According to PBEsol, Bi4TeSe3 (No. 166) (biaxially strained by +2% in the (0001) plane, cell otherwise fixed) has an average DOS within approximately ±0.2 eV of the Fermi level of 0.557 states/eV per atom, an energy difference ΔE with respect to the unstrained lattice of 11.01 meV atom⁻¹ and an average in-plane stress (σ_xx + σ_yy)/2 (tensile > 0) of 2.991 GPa.

At the PBEsol level, Ta2AsP (No. 44) (remark: doubtful: the k-mesh, or the interpolation on it, may be too coarse) shows an average DOS within approximately ±0.2 eV of the Fermi level of 0.135 states/eV per atom.

According to PBEsol, Pb2Mn2PAs (Pmm2) has an average DOS within approximately ±0.2 eV of the Fermi level of 0.680 states/eV per atom and a maximum local spin moment of 2.797 Bohr magnetons.

At the optB88-vdW level, rocksalt NbC (biaxial ε_∥ = +1.6%, (001) plane) shows an average DOS within approximately ±0.2 eV of the Fermi level of 0.396 states/eV per atom, a mean carrier speed at the Fermi energy of 7.628 10⁵ m/s, an energy difference ΔE with respect to the unstrained lattice of 12.31 meV atom⁻¹ and an average in-plane stress (σ_xx + σ_yy)/2 (tensile > 0) of 10.48 GPa.

According to PBEsol, CoCuNi (No. 156) has an average DOS within approximately ±0.2 eV of the Fermi level of 1.057 states/eV per atom, a mean carrier speed at the Fermi energy of 3.023 10⁵ m/s, a spin polarisation in the vicinity of the Fermi level of -67.12 % and a maximum local spin moment of 1.583 Bohr magnetons.

At the PBEsol level, Sn (No. 220) shows an average DOS within approximately ±0.2 eV of the Fermi level of 0.576 states/eV per atom.

At the r²SCAN level, Pb3Si2C3 (No. 156) shows an average DOS within approximately ±0.2 eV of the Fermi level of 0.310 states/eV per atom.

At the PBE level, CsCl-type LaZn (biaxial ε_∥ = -2%, (111) plane) shows an average DOS within approximately ±0.2 eV of the Fermi level of 1.046 states/eV per atom, a mean carrier speed at the Fermi energy of 4.126 10⁵ m/s, an energy difference ΔE with respect to the unstrained lattice of 7.612 meV atom⁻¹ and an average in-plane stress (σ_xx + σ_yy)/2 (tensile > 0) of -2.269 GPa.

At the LDA level, AuO2F6 (P-1) (at 4 GPa) shows an average DOS within approximately ±0.2 eV of the Fermi level of 0.810 states/eV per atom.

At the PBEsol+SOC level, SrZrZn4Sb4 (No. 10) shows an average DOS within approximately ±0.2 eV of the Fermi level of 0.460 states/eV per atom.

In experiments on NiAl (Pm-3m), the shear modulus is 76 GPa, the Young's modulus is 184 GPa (B2, 298 K), the C11 is 212 GPa, the C12 is 143.2 GPa (single crystal) and the C44 is 112.1 GPa (single crystal). At the PBEsol level, B2 NiAl (No. 221) shows an average DOS within approximately ±0.2 eV of the Fermi level of 0.410 states/eV per atom, a Hill shear modulus of 79.47 GPa, an E_VRH of 206.9 GPa, a C11 of 225.1 GPa, a C12 of 148.2 GPa and a C44 of 128.6 GPa.

At the r²SCAN level, SrAl4 (No. 139) (biaxially strained by +1.6% in the (100) plane, cell otherwise fixed) shows an average DOS within approximately ±0.2 eV of the Fermi level of 0.239 states/eV per atom, an energy difference ΔE with respect to the unstrained lattice of 4.727 meV atom⁻¹ and an average in-plane stress (σ_xx + σ_yy)/2 (tensile > 0) of 2.118 GPa.

At the rev-vdW-DF2 level, PbSe (No. 221) shows an average DOS within approximately ±0.2 eV of the Fermi level of 0.397 states/eV per atom, a mean carrier speed at the Fermi energy of 4.767 10⁵ m/s and an energy relative to the Cmcm phase of 161.9 meV atom⁻¹.

At the r²SCAN level, ZrMo3C2N2 (P-3m1) shows an average DOS within approximately ±0.2 eV of the Fermi level of 0.397 states/eV per atom.

At the BLYP level, Cd2SeTe (R-3m) shows an average DOS within approximately ±0.2 eV of the Fermi level of 0.346 states/eV per atom and a mean carrier speed at the Fermi energy of 3.870 10⁵ m/s.

According to PBE, PtCu (P63/mmc) (on the lattice of CoCu) has an average DOS within approximately ±0.2 eV of the Fermi level of 0.321 states/eV per atom and a mean carrier speed at the Fermi energy of 9.510 10⁵ m/s.

According to r²SCAN, AgSn3 (No. 221) ([001]–[110] shear strain: +4.5%) (remark: doubtful) has an average DOS within approximately ±0.2 eV of the Fermi level of 0.361 states/eV per atom and an energy difference ΔE with respect to the unstrained lattice of 2.480 meV atom⁻¹.

According to PBE, PtNi3Ge2Si2 (Pm) (+1% uniaxial strain along [001]) has an average DOS within approximately ±0.2 eV of the Fermi level of 0.311 states/eV per atom.

At the TPSS level, Au4Zn (No. 166) shows an average DOS within approximately ±0.2 eV of the Fermi level of 0.296 states/eV per atom.

At the r²SCAN level, CaAg (No. 63) (biaxial ε_∥ = +1%, (001) plane) shows an average DOS within approximately ±0.2 eV of the Fermi level of 0.565 states/eV per atom, a mean carrier speed at the Fermi energy of 5.807 10⁵ m/s, an energy difference ΔE with respect to the unstrained lattice of 0.781 meV atom⁻¹ and an average in-plane stress (σ_xx + σ_yy)/2 (tensile > 0) of 0.539 GPa.

At the r²SCAN level, Au2Cu2In3Sn (No. 25) (biaxial ε_∥ = -0.5%, (001) plane) shows an average DOS within approximately ±0.2 eV of the Fermi level of 0.300 states/eV per atom, an energy difference ΔE with respect to the unstrained lattice of 0.329 meV atom⁻¹ and an average in-plane stress (σ_xx + σ_yy)/2 (tensile > 0) of -0.558 GPa.

At the PBEsol level, HgZnAl6 (No. 123) (biaxial ε_∥ = +2.4%, (110) plane) shows an average DOS within approximately ±0.2 eV of the Fermi level of 0.375 states/eV per atom and an average in-plane stress (σ_xx + σ_yy)/2 (tensile > 0) of 1.501 GPa.

According to RPBE, CdGeCO (No. 156) (fixed SnGeCO cell) has an average DOS within approximately ±0.2 eV of the Fermi level of 0.529 states/eV per atom and a mean carrier speed at the Fermi energy of 3.661 10⁵ m/s.

According to LAK, AuSbTeSe (R3m) has an average DOS within approximately ±0.2 eV of the Fermi level of 0.312 states/eV per atom.

According to LDA, Ir2Pd (No. 139) (-4.5% [001] uniaxial strain) has an average DOS within approximately ±0.2 eV of the Fermi level of 1.110 states/eV per atom, an energy difference ΔE with respect to the unstrained lattice of 26.75 meV atom⁻¹ and a uniaxial stress (tension positive) of -14.00 GPa.

According to LDA, Ge2ZrNbO6 (No. 25) has an average DOS within approximately ±0.2 eV of the Fermi level of 0.220 states/eV per atom.

According to rev-vdW-DF2, HfZrN2 (No. 123) has an average DOS within approximately ±0.2 eV of the Fermi level of 0.311 states/eV per atom and a mean carrier speed at the Fermi energy of 10.09 10⁵ m/s.

According to revPBE, PbSiCSn (No. 156) has an average DOS within approximately ±0.2 eV of the Fermi level of 0.309 states/eV per atom and a mean carrier speed at the Fermi energy of 7.812 10⁵ m/s.

At the r²SCAN level, Co4GeSi (No. 187) shows an average DOS within approximately ±0.2 eV of the Fermi level of 0.818 states/eV per atom.

At the WC level, HfZr3Si4 (No. 6) (fixed HfTi3Si4 cell) shows an average DOS within approximately ±0.2 eV of the Fermi level of 0.225 states/eV per atom.

At the LAK level, L12 ScGa3 (Pm-3m) shows an average DOS within approximately ±0.2 eV of the Fermi level of 0.418 states/eV per atom.

At the rVV10 level, WVSTe3 (No. 156) (remark: doubtful) shows an average DOS within approximately ±0.2 eV of the Fermi level of 0.191 states/eV per atom and a spin polarisation in the vicinity of the Fermi level of -30.87 %.